{"compound": "MnFe5Co2", "space_group": "Pmmm", "method": "MACE-MPA-0 (machine-learned potential)", "remark": "without LO-TO splitting", "highest-frequency Γ mode without LO–TO splitting [1/cm]": 279}
{"compound": "K2MgGeS4", "space_group": "I-42m", "method": "DFT-PBEsol", "theoretical Eg^dir [eV]": 2.822}
{"compound": "Lu2Pt5Si2", "space_group": "P4/mmm", "method": "rev-vdW-DF2", "electronic density of states near the Fermi level (within about 0.2 eV) [states/eV per atom]": 0.339}
{"compound": "Ce4IrSeS2", "space_group": "P2/m", "system": "on the lattice of La4IrSeS2", "method": "DFT-PBEsol", "magnetic moment [μ_B/atom]": 0.44}
{"compound": "Mo2S3", "space_group": "P2_1/m", "system": "+1.5% uniaxial strain along [010], other dimensions held", "method": "DFT-r2SCAN", "average nearest-neighbor distance ⟨dNN⟩ [angstrom]": 2.385, "shortest bond length from S to its first coordination sphere [angstrom]": 2.322, "distance from sulfur to the furthest atom in its first coordination sphere [angstrom]": 2.699}
{"compound": "V6WPd", "space_group": "Pmmm", "method": "r2SCAN+rVV10", "electronic density of states near the Fermi level (within about 0.4 eV) [states/eV per atom]": 0.821, "relative energy E_rel (reference: I4/mmm ordering) [meV per atom]": -29.46}
{"compound": "UCoGa5", "space_group": "P4/mmm", "system": "+0.5% biaxial strain in the (001) plane", "method": "DFT-r2SCAN", "electronic density of states near the Fermi level (within about 0.2 eV) [states/eV per atom]": 0.467, "strain energy per atom [meV per atom]": 0.595, "average in-plane stress (tensile positive) [GPa]": 1.088}
{"compound": "Hf3Sn2", "space_group": "P4/mbm", "method": "MS-B86bl", "E_f [eV/atom]": -0.39}
{"compound": "Mn2CoGe", "space_group": "P4/mmm", "method": "DFT (LDA)", "magnetic moment [μ_B/atom]": 1.38, "measured": "Mn2CoGe (F-43m): saturation moment per atom 0.7475 μB (polycrystal, 5 K, SQUID)"}
{"compound": "Au6CuAl2", "space_group": "C2/m", "system": "+2.4% biaxial strain in the (001) plane", "method": "DFT-PBEsol", "volume [Å³/atom]": 16.2}
{"compound": "Ti2I5Br", "space_group": "Cm", "method": "r2SCAN+rVV10", "D_calc [g/cm3]": 4.787, "average nearest-neighbor distance ⟨dNN⟩ [angstrom]": 2.707, "length of lattice vector a [angstrom]": 6.964, "b lattice parameter [angstrom]": 12.02, "c lattice constant [angstrom]": 7.084, "lattice angle β of the conventional cell [deg]": 108.6}
{"compound": "Ir2Pb5", "space_group": "C2/c", "method": "DFT-PBEsol", "remark": "without LO-TO splitting", "highest-frequency Γ mode without LO–TO splitting [1/cm]": 147}
{"compound": "Y2TaNbO8", "space_group": "Pnc2", "system": "at 12 GPa", "method": "PBE0@PBE", "theoretical Eg^dir [eV]": 5.850}
{"compound": "Cu3SbS4", "space_group": "P-43m", "system": "-1% biaxial strain in the (110) plane", "method": "DFT-r2SCAN", "D_calc [g/cm3]": 4.313, "average nearest-neighbor distance ⟨dNN⟩ [angstrom]": 2.390, "distance from sulfur to the furthest atom in its first coordination sphere [angstrom]": 2.434, "lattice strain perpendicular to the (110) planes [%]": 0.787, "measured": "unstrained Cu3SbS4 (famatinite, I-42m): density 4.687 g/cm³ (299 K, X-ray density)"}
{"compound": "CdHg3PbSe5", "space_group": "Imm2", "method": "PBE0", "theoretical Eg^dir [eV]": 1.125}
{"compound": "Zr2CoGe2", "space_group": "C2/m", "system": "at 20 GPa", "method": "OFR2", "electronic density of states near the Fermi level (within about 0.2 eV) [states/eV per atom]": 0.533}